{"compound": "Lu2RhCuGe4", "space_group": "Amm2", "system": "-3% uniaxial strain along [010]", "method": "GGA-PBEsol", "V/N [Å³/atom]": 17.5}
{"compound": "trigonal Au₃PdNaC₆N₆", "space_group": "P312", "method": "GGA-PBEsol", "remark": "doubtful: the average over energy may be far from the value at the Fermi level itself, and can even change the other way", "average DOS within approximately ±0.4 eV of the Fermi level [states/eV per atom]": 0.328}
{"compound": "Mn4Rh4CoIr3Si4", "space_group": "P-43m", "method": "MACE-MPA-0 (machine-learned potential)", "V/N [Å³/atom]": 13.2}
{"compound": "rhombohedral AuBa₂N", "space_group": "R-3m", "method": "B1WC", "V/N [Å³/atom]": 27.0}
{"compound": "Li2WS4", "space_group": "I-42m", "method": "r2SCAN-L", "remark": "doubtful: it includes the strain energy of another functional's geometry", "formation energy per atom [eV atom⁻¹]": -0.98}
{"compound": "orthorhombic Ni₂CoFe", "space_group": "Pmm2", "system": "+0.75% shear strain between [001] and [100]", "method": "GGA-PBEsol", "magnetic moment [Bohr magnetons per atom]": 1.36}
{"compound": "tetragonal Pb₂SeS", "space_group": "P4/mmm", "system": "-0.75% biaxial strain in the (001) plane", "method": "r2SCAN meta-GGA", "a [Å]": 4.269, "c-axis length [Å]": 6.089, "crystallographic density Dx [g/cm^3]": 7.863, "mean nearest-neighbour distance [Å]": 3.019, "minimum first-shell coordination distance d_min of S [Å]": 3.019, "longest center-to-vertex distance in the S coordination polyhedron [Å]": 3.045}
{"compound": "Si2H7N3O2", "space_group": "P-1", "method": "rVV10", "lowest q = 0 optical phonon frequency ν_opt (minus sign if imaginary) [1/cm]": 30.75}
{"compound": "Cd4SSe2Te", "space_group": "P-4m2", "system": "+1% uniaxial strain along [001]", "method": "HSE06 hybrid DFT", "a [Å]": 4.368, "c-axis length [Å]": 12.42, "crystallographic density Dx [g/cm^3]": 5.377, "mean nearest-neighbour distance [Å]": 2.654, "minimum first-shell coordination distance d_min of Cd [Å]": 2.584, "longest center-to-vertex distance in the Cd coordination polyhedron [Å]": 2.806}
{"compound": "Cu7Ag", "space_group": "Fm-3m", "method": "GFN1-xTB (tight binding)", "V/N [Å³/atom]": 14.6}
{"compound": "orthorhombic Pt₁₄VTi", "space_group": "Imm2", "method": "PBEsol+DMFT", "largest screened d-shell local moment in the paramagnetic phase [μ_B]": 0.766, "highest instantaneous on-site magnetic moment of the d electrons [μ_B]": 2.035, "quasi-particle mass in units of the bare band mass": 1.093}
{"compound": "Pb6SSe4Te", "space_group": "P3m1", "system": "+2.4% biaxial strain in the (0001) plane, other dimensions held", "method": "HSE06 hybrid DFT", "computed minimum direct band gap [eV]": 1.056, "elastic strain energy [meV per atom]": 11.17, "mean in-plane normal stress in the tension-positive convention [GPa]": 2.399}
{"compound": "Ti2GaC MAX phase", "space_group": "P63/mmc", "system": "+2.4% uniaxial strain along [0001]", "method": "PET-OMAD-S (machine-learned potential)", "elastic strain energy [meV per atom]": 5.293, "σ (uniaxial, tension positive) [GPa]": 5.295}
{"compound": "rhombohedral InGeSb", "space_group": "R3m", "method": "PET-OMAD-S (machine-learned potential)", "remark": "without LO-TO splitting", "highest Γ-point phonon frequency [1/cm]": 169}
{"compound": "tetragonal TaNbGe", "space_group": "I4/mmm", "method": "r2SCAN meta-GGA", "bulk elastic modulus [GPa]": 184}
{"compound": "tetragonal SnMnTl₂Te₄", "space_group": "I-42m", "system": "+1% biaxial strain in the (001) plane", "method": "r2SCAN meta-GGA", "magnetic moment [Bohr magnetons per atom]": 0.00}
{"compound": "BaZrSe3", "space_group": "I4/mcm", "method": "HSE06 hybrid DFT", "bulk elastic modulus [GPa]": 64}
{"compound": "orthorhombic W₆TeS₃", "space_group": "Amm2", "method": "HSE06 hybrid DFT", "computed bandgap energy [eV]": 0.00}
{"compound": "Y2Ga2Se", "space_group": "R-3m", "method": "DFT-LDA", "remark": "doubtful: it includes the strain energy of another functional's geometry", "formation energy per atom [eV atom⁻¹]": -1.24}
{"compound": "trigonal PtNiO₄", "space_group": "P-3m1", "system": "-1% uniaxial strain along [0001]", "method": "r2SCAN+SOC", "conduction-band effective mass [m0]": 1.25}
{"compound": "monoclinic Ta₂GaInO₈", "space_group": "Cm", "method": "N12", "hole effective mass (harmonic mean over directions) [m0]": 3.149}
{"compound": "rhombohedral Ta₈Te₃", "space_group": "R-3m", "method": "rev-vdW-DF2", "V/N [Å³/atom]": 19.8}
{"compound": "tetragonal MnRhZr₄", "space_group": "I422", "method": "PET-OMat-S (machine-learned potential)", "formation energy per atom [eV atom⁻¹]": -0.29}
{"compound": "L12 MnPt3", "space_group": "Pm-3m", "system": "spins parallel", "method": "AM05", "maximum site-projected spin moment [μ_B]": 3.649, "measured": "MnPt3 (Cu3Au type, Pm-3m): ordered moment = 3.6 μB (for Mn, 77 K, neutron diffraction and magnetization)"}
{"compound": "tetragonal Fe₂LuSrO₅", "space_group": "P4/mmm", "method": "N12", "magnetic moment [Bohr magnetons per atom]": 0.65}
{"compound": "tetragonal Mg₂Na₂AsP", "space_group": "P-4m2", "method": "HSE06 hybrid DFT", "computed bandgap energy [eV]": 2.00}
{"compound": "orthorhombic GaInSTe", "space_group": "Ima2", "system": "at 1.5 GPa", "method": "MGGAC", "computed bandgap energy [eV]": 0.70}
{"compound": "tetragonal Ga₄Mn₂Sc", "space_group": "I4/mmm", "method": "HISS", "computed bandgap energy [eV]": 0.00}
{"compound": "monoclinic ZnCu₂SiSe₂Te₂", "space_group": "C2", "method": "HSE06 hybrid DFT", "computed minimum direct band gap [eV]": 1.393, "hole effective mass (harmonic mean over directions) [m0]": 0.300}
{"compound": "MgRuCo2C", "space_group": "P4/mmm", "system": "+3% biaxial strain in the (001) plane", "method": "DFT-LDA", "V/N [Å³/atom]": 11.4}
{"compound": "bcc V", "system": "-1% biaxial strain in the (111) plane", "method": "MEAM (force field)", "V/N [Å³/atom]": 13.8, "measured": "unstrained V (Im-3m): volume = 13.85 Å³/atom (diffraction)"}
{"compound": "orthorhombic As₂Sb₂Se₃Te₃", "space_group": "Imm2", "method": "GGA-PBEsol", "V/N [Å³/atom]": 25.8}